Compound & Symmetry & System & measured & Method & Remark & Result \\
\hline
Cs2SiAsP & Ima2 & - & - & PBEsol+D3(BJ) & - & hole effective mass (harmonic mean over directions) 0.607 m0; ΔE$_{mix}$ vs. Ibam Cs$_{2}$SiP$_{2}$ and Ibam Cs$_{2}$SiAs$_{2}$ 1.944 meV atom⁻¹ \\
ZnBeAsH & #156 & - & - & HSE & - & calculated band gap 0.0 eV \\
CaIn2O4 & Fd-3m & -1.2% biaxial strain in the (001) plane & - & SevenNet-0 (machine-learned potential) & - & volume 15 Å3/atom \\
Pb$_{4}$CdSTe$_{4}$ & #166 & - & - & r²SCAN & - & m$_{e}$* 0.19 m0 \\
Mn3Ni & Pm-3m & - & - & HSE & doubtful: a missing or small moment may come from starting with too little spin, or none & density of electronic states g(E) within roughly 0.2 eV on either side of the Fermi level 0.589 states/eV per atom \\
copper silver chloride CuAgCl$_{2}$ & #115 & - & - & GGA-PBEsol & - & lowest ω$_{opt}$(Γ) (< 0 if imaginary) 28.03 cm^-1 \\
Au$_{3}$In intermetallic & #221 & - & - & r²SCAN & - & density 15.92 g/cm³; mean nearest-neighbour (NN) spacing 2.964 Å; cell length a 4.191 Å; avg. NN distance at the Au site (12 neighbors) 2.964 Å \\
hafnium platinum sulfide HfPtS$_{2}$ & #166 & - & - & HISS & - & calculated band gap 0.0 eV \\
LaGeNO2 & Imma & - & - & GGA-PBEsol & doubtful & total (electronic + ionic) dielectric constant 42 \\
beryllium mercury selenide BeHg$_{4}$Se$_{5}$ & #82 & - & - & HSE & - & calculated band gap 0.6 eV \\
Ir$_{4}$SO$_{3}$Cl$_{4}$ & #156 & - & - & rVV10 & - & volume 17 Å3/atom \\
Cu$_{3}$Ga intermetallic & #225 & - & - & HSE & - & lowest ω$_{opt}$(Γ) (< 0 if imaginary) 146.9 cm^-1 \\
Ba$_{2}$SrPbPt$_{2}$O$_{6}$ & #8 & -0.8% biaxial strain parallel to (010) & - & HSE & doubtful & calculated direct gap E$_{g}$,dir 2.481 eV \\
LaMn2Ge2 & Fmmm & - & LaMn2Ge2 (I4/mmm): ordered moment = 3 μB (for Mn, 2 K, neutron diffraction) & r²SCAN & - & density of electronic states g(E) within roughly 0.4 eV on either side of the Fermi level 0.485 states/eV per atom; spin polarization near the Fermi level -46.26 %; largest local magnetic moment (spin contribution) 4.000 Bohr magnetons \\
Mg$_{2}$NiGa$_{3}$ intermetallic & #25 & - & - & HSE & - & heat of formation -0.2 eV per atom \\
Hg$_{4}$SeTe$_{3}$ & #6 & - & - & Stillinger-Weber (force field) & without LO-TO splitting & ω$_{max}$(Γ) 201 cm^-1 \\
cesium telluride CsTe & #55 & - & - & DFT-LDA & - & calculated direct gap E$_{g}$,dir 1.147 eV \\
Ca$_{2}$NiPtGa intermetallic & #44 & - & - & HSE & - & density of electronic states g(E) within roughly 0.2 eV on either side of the Fermi level 0.352 states/eV per atom; polycrystalline shear modulus in the Voigt-Reuss-Hill approximation 32.12 GPa; polycrystalline Young's modulus (Hill) 83.30 GPa; Hill-averaged Poisson ratio 0.297; aggregate compressional wave velocity V$_{P}$ 4.120 km s⁻¹; v$_{t}$ (polycrystal) 2.216 km s⁻¹ \\
zirconium sulfide ZrS$_{2}$ & #166 & -1% biaxial strain parallel to (0001) & - & r²SCAN+D3(BJ) & - & volume 23 Å3/atom \\
Sr$_{2}$AlAsO$_{6}$ & #225 & +2% [111] uniaxial strain & - & HSE03 & - & calculated direct gap E$_{g}$,dir 2.786 eV \\
rock-salt TaC & #225 & +2.25% shear deformation between [001] and [110] & unstrained TaC (Fm-3m): plasma energy = 7.9 eV (fit to optical phase data) & r²SCAN & - & density of electronic states g(E) within roughly 0.2 eV on either side of the Fermi level 0.302 states/eV per atom; average band velocity magnitude at E$_{F}$ 9.854 10⁵ m/s; unscreened plasma energy averaged over polarisation directions 8.463 eV; direction-averaged ρλ 6.948 10⁻¹⁶ Ω m²; E$_{strained}$ − E$_{unstrained}$ 3.500 meV atom⁻¹; shear stress 4.532 GPa \\
As1 Br3 Sr3 & #221 & - & - & DD-r²SCANH & - & calculated direct gap E$_{g}$,dir 2.929 eV \\
gallium carbide Ga$_{2}$C & #164 & - & - & r²SCAN & - & heat of formation 0.5 eV per atom \\
scandium sulfide Sc$_{2}$S$_{3}$ & #164 & - & - & optPBE-vdW & - & volume 22 Å3/atom \\